At the GGA-PBEsol level, cubic Ni1 W2 [Fm-3m] shows a ΔH_f of 0.81 eV/atom. According to r²SCAN, cubic Li1 O2 Rb3 [Pn-3m] has a density ρ of 3.578 g/cm³, an avg. NN distance r_NN of 2.813 Å, an a of 6.496 Å and an avg. NN distance at the Rb site (4 neighbors) of 2.813 Å. According to GGA-PBE, Ga6As2PSb3 [P31m] (remark: without LO-TO splitting) has a top zone-centre optical mode of 323 cm^-1. At the PET-OMat-S (machine-learned potential) level, rhombohedral Cd2 I1 P1 [R3m] (+3% uniaxial strain along [1-100]) shows an E_strain of 3.936 meV/atom and a uniaxial stress σ (positive in tension) of 1.269 GPa. At the GGA-PBEsol level, monoclinic Fe1 Ni2 Pt1 [P2/m] (+1.5% biaxial strain in the (010) plane) shows a density of states within about 0.4 eV of the Fermi energy of 0.955 states/eV per atom, a spin polarization near E_F of -49.95 %, a largest on-site spin moment of 2.967 μ_B, an E_strain of 3.930 meV/atom and a mean in-plane stress σ_∥ (positive = tensile) of 3.482 GPa. In experiments on Co (Fm-3m), the volume is 11.13 Å³/atom (diffraction). At the MACE-MPA-0 (machine-learned potential) level, tetragonal cobalt [I4/mmm] shows a volume per atom of 11.1 Å³ per atom. According to GGA-PBE, Ti4H5 [P-42m] has a ΔH_f of -0.40 eV/atom. In experiments on CsO (Immm) at ambient pressure, the highest zone-centre phonon is 742.5 cm⁻¹ (powder, Raman). At the PET-MAD-S 1.6 (machine-learned potential) level, orthorhombic cesium peroxide [Immm] (at 2 GPa) (remark: without LO-TO splitting) shows a top zone-centre optical mode of 849 cm^-1. According to vdW-DF-C09, trigonal silicon ditelluride [P-3m1] (on the lattice of VTe2) has a DOS at E_F of 0.442 states/eV per atom and a mean magnitude of the group velocity on the Fermi surface of 7.054 10⁵ m/s. At the PET-OMat-S (machine-learned potential) level, monoclinic Cr2 Mo1 N4 W1 [Cm] (+2.4% biaxial strain in the (100) plane, other dimensions held) shows an E_strain of 19.59 meV/atom and a mean in-plane stress σ_∥ (positive = tensile) of 13.07 GPa. According to GGA-PBE, trigonal Hg1 S2 Zn1 [P3m1] has a B_0 of 57 GPa. In experiments on KTa0.5Nb0.5O3 (alloy), the refractive index is 2.275 (film, at 488 nm). According to GGA-PBEsol, tetragonal K2 Nb1 O6 Ta1 [P4/mmm] (-1% biaxial strain in the (001) plane) has a lowest Γ-point phonon frequency excluding acoustic modes (imaginary reported as negative) of -154.1 cm^-1, a one-third of the trace of the high-frequency dielectric tensor of 5.972 and a long-wavelength index of refraction (isotropic average) of 2.444.